Calculations on rhombohedral bismuth ferrite (#161) with AM05 yield an elastic stiffness constant C33 of 134 GPa, an elastic stiffness constant C44 of 32.7 GPa and an elastic stiffness constant C66 of 43.0 GPa. Experimentally, it has a C44 of 40 GPa (by acoustic pump-probe spectroscopy, on a single crystal). With GGA-PBEsol, we obtain for L12 trinickel silicide an elastic stiffness constant C33 of 349 GPa, an elastic stiffness constant C44 of 148 GPa and an elastic stiffness constant C66 of 148 GPa. With HSE06, we obtain for Pb2Nb2O15Se4 (#15) (r²SCAN-relaxed geometry) a calculated smallest valence-to-conduction band separation at the same k-point of 3.88 eV. With revPBE+D3, we obtain for EuK2SiSe5 (#14) an E_f of -1.14 eV/atom. Calculations on palladium with vdW-DF3-opt2 yield a volume per atom of 14.9 Å³ per atom. As measured, Pd (Fm-3m) has a volume of 14.75 Å³/atom (diffraction). With RPBE, we obtain for A15 niobium-germanium an E_f of -0.28 eV/atom. With r²SCAN, we obtain for ZnGdCsTe3 (#63) a volume per atom of 37.5 Å³ per atom. When it is measured, the volume is 35.98 Å³/atom (153 K, diffraction). With BEEF-vdW, we obtain for B2 TiNi (Pm-3m) an orientation-averaged shear modulus G of 27.9 GPa, a polycrystalline Young's modulus E of 78.9 GPa, a ν (polycrystalline) of 0.415, an elastic stiffness constant C11 of 172 GPa, an elastic stiffness constant C12 of 147 GPa and an elastic stiffness constant C13 of 147 GPa. As measured, TiNi (Pm-3m) has a Young's modulus of 83 GPa (austenite, approximate), a Poisson's ratio of 0.33 (austenite), a C11 of 180 GPa (B2) and a C12 of 150 GPa (B2). As measured, TiNi (phase not stated) has a shear modulus of 27 GPa (parent (austenite) phase). Calculations on KYbW2O8 (C2/c) with revPBE yield a volume per atom of 14.1 Å³ per atom. With PBE+D3, we obtain for LiFePO4 (Pnma) (remark: D3 may have made this false; in its own antiferromagnetic order) a total magnetic moment per atom of 0.00 μB per atom. Measurements on LiFePO4 (Pnma) find a saturation moment per atom of 0.6286 μB (orthorhombic olivine, single crystal, in a saturating field, 5 K, pulsed-field magnetization). With G0W0 and the Wannier-Mott model, for the lowest exciton, which may be dark or indirect, we obtain for orthorhombic zinc germanium nitride (#33) (r²SCAN-relaxed geometry) (remark: with the binding by the Wannier–Mott model) a calculated optical band gap of 3.39 eV. In experiments on it, the band gap is 3.42 eV (powder). With r²SCANh, we obtain for monoclinic hafnium oxide a lattice parameter a of 5.109 Å, a unit-cell parameter b of 5.172 Å, a c-axis length of 5.286 Å and a unit-cell angle β of 99.44 degrees. When HfO2 (P21/c) is measured, a = 5.117, b = 5.175, c = 5.291 Å (on the paper's own axes). With vdW-DF2, we obtain for L12 scandium trialuminide an E_f of -0.46 eV/atom. Experimentally, ScAl3 (Pm-3m) has a formation enthalpy of -0.451 eV/atom (L12 ordered cubic, 300 K). Calculations on gadolinium monosilicide (#62) with B3LYP yield a lattice parameter a of 8.090 Å, a unit-cell parameter b of 3.908 Å and a c-axis length of 5.819 Å. Experimentally, GdSi (Pnma) has a = 7.973, b = 3.858, c = 5.753 Å (diffraction, on the paper's own axes). Calculations on calcite CaCO3 (R-3c) with rev-vdW-DF2 yield an elastic stiffness constant C33 of 86.2 GPa, an elastic stiffness constant C44 of 35.0 GPa and an elastic stiffness constant C66 of 47.1 GPa. In the lab, it shows a C33 of 84.94 GPa (calcite, single crystal, 348 K), a C44 of 32.69 GPa (calcite, single crystal, 300 K) and a C66 of 46 GPa (Brillouin scattering). With vdW-DF3-opt2, we obtain for LuCo3 (R-3m) an E_f of -0.23 eV/atom. With SCAN, we obtain for barium orthovanadate (#166) an E_f of -3.18 eV/atom. Calculations on GaHfNi2 (#225) with HSE06 yield a volume per atom of 13.8 Å³ per atom. Experimentally, it has a volume of 13.81 Å³/atom (diffraction). Calculations on InBiBa2S5 (#36) with GGA-PBE yield a volume per atom of 28.1 Å³ per atom. In experiments on InBiBa2S5 (Cmc21), the volume is 27.36 Å³/atom (293 K, diffraction). With HSEsol, we obtain for beta-beryllium iodide a volume per atom of 34.3 Å³ per atom. As measured, it has a volume of 33.01 Å³/atom (diffraction). With revTPSS, we obtain for PrPt2 (Fd-3m) a volume per atom of 19.2 Å³ per atom. Experiment gives PrPt2 (Fd-3m) a volume of 19.09 Å³/atom (diffraction). With PET-MAD (a learned potential that was trained on r²SCAN), at its own relaxed structure and not DFT's, we obtain for B2 PdSc an E_f of -0.93 eV/atom. Experiment gives it a formation enthalpy of -179 kJ/mol. With BEEF-vdW, we obtain for Na2Ti3O7 (P21/m) a lattice parameter a of 8.656 Å, a unit-cell parameter b of 3.815 Å, a c-axis length of 9.273 Å and a unit-cell angle β of 101.71 degrees. With LAK, we obtain for α-ThSi2-type lanthanum disilicide a volume per atom of 22.2 Å³ per atom.